Computed values

Compound & Space group & Method & Remark & Mean atomic volume [Å³/atom] & experimental value \\
\hline
monoclinic Cl2H4MnO2 & C2/m & CHGNet 0.3.0 (machine-learned potential) & not the ground state; doubtful: it relaxed to a cell whose proportions differ from the given one's by over 8% & 14.4 & volume 13.22 Å³/atom (diffraction) \\